Simulation summary

crystal & space group & system & observed & theory & remark & work function [eV] \\
\hline
LiSbO2 & P4mm, No. 99 & 2D sheet, 4-layer stack & - & DFT-LDA & doubtful & 5.16 \\
TiVCN(110) slab & P4/mmm, No. 123 & 10.4 Å thick film & - & r²SCAN+rVV10 & - & 3.80 \\
LiCoO2(11-20) slab & P63mc, No. 186 & 4.3 Å thick film & LiCoO2 (R-3m): work function 4.36 eV (p-type) & WC & - & 4.54 \\
CoNiCu(110) slab & I4mm, No. 107 & 3.5 Å thick film & - & GGA-PBE & - & 4.61 \\
CoPtNi & P3m1 & (11-20) surface, 6.6 Å film & - & r²SCAN & - & 4.67 \\
TiNiSi2(100) slab & Pmn21, No. 31 & 9.5 Å thick film & - & GGA-PBEsol & - & 4.36 \\
Au5Ag & - & (100) film, about 14 Å thick ({111} on the underlying cubic axes), with Pt for the outermost Au & - & GGA-PBE & - & 5.77 \\
Co2Ni(0001) slab & P-3m1, No. 164 & 6.0 Å thick film & - & r²SCAN & - & 5.19 \\
TiW2(001) slab & Fmmm, No. 69 & 20.0 Å thick film & - & GGA-PBE & - & 5.16 \\
CuO & P42/mmc & (101) surface, 7.6 Å film & CuO (tenorite, C2/c): work function 5.3 eV & GGA-PBEsol & - & 5.44 \\
δ-TiH2 & Fm-3m & (110) surface, 4.7 Å film & - & GGA-PBE & - & 3.27 \\
body-centered cubic K(110) slab & - & 14.9 Å thick film & work function 2.39 eV (single crystal, (110) face) & r²SCAN & - & 2.37 \\
NbSTe & R3m, No. 160 & 2D sheet, 1L & - & optB86b-vdW & doubtful & 5.07 \\
delta′-Ti2N(001) slab & - & 11.0 Å thick film & - & r²SCAN & - & 3.58 \\
HfSn2S5Se & - & substitutional phosphorus impurity at the sulfur site (PS) (site 3 of 5) in a sheet, 20% P-doped & - & r²SCAN & doubtful & 6.25 \\
W4Te3S5 & - & sheet & - & r²SCAN & doubtful & 5.20 \\
W2MoSi6(001) slab & C222, No. 21 & 19.8 Å thick film & - & DFT-LDA & - & 4.48 \\
TaWS4 & Cm & sheet, 1 layer & - & DFT-LDA & - & 6.08 \\
alpha-Fe(001) slab & - & 15.6 Å thick film & work function 4.67 eV ((001) face) & r²SCAN+rVV10 & - & 3.88 \\
orthorhombic PdSi(100) slab & - & 13.9 Å thick film & - & GGA-PBE & - & 4.87 \\
ZrGeSi(110) slab & F222, No. 22 & 4.4 Å thick film & - & r²SCAN & - & 3.77 \\
ZrTiN2(110) slab & P4/mmm, No. 123 & 6.6 Å thick film & - & GGA-PBEsol & - & 2.51 \\
CdI2-type FeBr2 & P-3m1 & sheet, 4 layers & - & rVV10 & - & 5.45 \\
half-Heusler LuNiSb & F-43m & (110) surface, 6.6 Å film & - & HSE & - & 3.80 \\
Zr2CSi & Pmc21 & (010) surface, 10.1 Å film & - & GGA-PBEsol & - & 3.92 \\
Bi & - & thin (0001)-oriented layer, ≈8 Å thick, Bi → In substitution at the outermost Bi sites & - & GGA-PBE & - & 3.67 \\
CuSn4(110) slab & Ccce, No. 68 & 5.6 Å thick film & - & GGA-PBE & - & 4.26 \\
Ta4SeS & - & substitutional bromine impurity at the sulfur site (BrS) in a sheet, site fraction 1/4 & - & PW91 & doubtful & 3.77 \\
GeSe2 & P-3m1, No. 164 & 2D sheet, 2-layer stack & - & optB88-vdW & doubtful & 5.95 \\
W2Mo(10-10) slab & P-3m1, No. 164 & 3.9 Å thick film & - & DFT-LDA & - & 4.09 \\
Y2Sc2InN5(100) slab & C2/m, No. 12 & 9.4 Å thick film & - & DFT-LDA & - & 3.31 \\
WMo2SnTe8 & Pm & sheet, 2 layers & - & PBE+D3(BJ) & doubtful & 4.55 \\